{"formula": "orthorhombic Na2SiO3", "sg": "Cmc21, no. 36", "case": "(010) biaxial strain, ε_∥ = +2.4%, ε_⊥ = 0", "xc": "HSE06@PBE", "theoretical minimum direct band gap [eV]": 5.732}
{"formula": "orthorhombic ordered W0.25Mo0.75S2", "sg": "Imm2, no. 44", "case": "(010) biaxial strain, ε_∥ = +2%, ε_⊥ = 0", "xc": "PBE+D3(BJ)", "average nearest-neighbor distance [Å]": 2.414, "shortest bond length from S to its first coordination sphere [Å]": 2.411, "longest S bond length in the first coordination shell [Å]": 2.423}
{"formula": "body-centered cubic Ag", "xc": "DFT (r2SCAN)", "volume [A^3/atom]": 17.5, "experiment": "Ag (Fm-3m): volume 17.06 Å³/atom (diffraction)"}
{"formula": "cubic LaFeO3", "sg": "Pm-3m, no. 221", "xc": "LDA (VWN)", "theoretical E_gap [eV]": 0.00}